First-principles data

formula & symmetry & case & measured & method & remark & formation energy [eV per atom] \\
\hline
K$_3$MoBr$_6$ & Fm$\bar{3}$m, no. 225 & - & - & DFT-PBE & doubtful: it includes the strain energy of another functional's geometry & -1.52 \\
NbCu & R$\bar{3}$m, no. 166 & - & - & DFT-PBE & - & 0.25 \\
Mn$_3$Ni$_3$SbP$_2$ & P$\bar{6}$, no. 174 & - & - & DFT-PBEsol & doubtful: it includes the strain energy of another functional's geometry & -0.39 \\
Fe7Sn4 & P-6m2 & - & - & DFT-r2SCAN & - & 0.23 \\
Hf2Si3C5 & P3m1 & - & - & DFT-r2SCAN & - & -0.24 \\
ZrNbTa2Si4 & Pmmm & - & - & DFT-r2SCAN & doubtful: it includes the strain energy of another functional's geometry & -0.30 \\
Ba2ZrSnO6 & P4/mmm & - & - & SevenNet-l3i5 (machine-learned potential) & - & -2.72 \\
AuGaO$_2$ & P4/mmm, no. 123 & - & - & r2SCAN+D3(BJ) & - & -0.50 \\
TiNb$_4$Ru$_5$ & P4/mmm, no. 123 & - & - & DFT-PBEsol & - & -0.30 \\
BAlAsSb & Pmm2, no. 25 & - & - & PET-OMat-S (machine-learned potential) & - & 0.16 \\
HgGaTe2 & R-3m & - & - & RPBE & doubtful: it includes the strain energy of another functional's geometry & -0.17 \\
BaSc$_2$ZrO$_6$ & I$\bar{4}$2m, no. 121 & - & - & DFT-PBEsol & - & -3.28 \\
AuIn2Bi2 & I4mm & - & - & DFT-r2SCAN & doubtful: it includes the strain energy of another functional's geometry & 0.07 \\
Ba$_2$RuNbO$_6$ & Fm$\bar{3}$m, no. 225 & - & - & DFT-r2SCAN & doubtful: it includes the strain energy of another functional's geometry & -2.67 \\
Cu3Au-type PdCu$_3$ & - & - & - & DFT-PBE & - & -0.10 \\
MoReS$_4$ & - & isolated sheet & - & MACE-MPA-0 (machine-learned potential) & - & -0.67 \\
TiCoPtAl & P4mm, no. 99 & - & - & DFT-PBEsol & - & -0.71 \\
YAuAl & F$\bar{4}$3m, no. 216 & - & - & DFT-PBE & - & -0.61 \\
BaW6O18 & P6mm & - & - & DFT-PBEsol & - & -2.34 \\
Li$_2$Mg$_2$CO & R3m, no. 160 & - & - & PBE+D3 & doubtful: it includes the strain energy of another functional's geometry & -0.72 \\
paraelectric lithium metaniobate & R$\bar{3}$c, no. 167 & - & LiNbO3 (rhombohedral, R3c): formation enthalpy = -2.782 eV/atom (powder, 298 K, oxide melt solution calorimetry with thermochemical cycle) & DFT-PBEsol & doubtful: it includes the strain energy of another functional's geometry & -2.53 \\
W4N3 & I4/mmm & - & - & DFT-r2SCAN & - & 0.04 \\
Ag2TaNbO6 & R3 & - & - & DFT-r2SCAN & - & -2.15 \\
TaV$_4$CN$_4$ & P3m1, no. 156 & - & - & MACE-MPA-0 (machine-learned potential) & - & -0.79 \\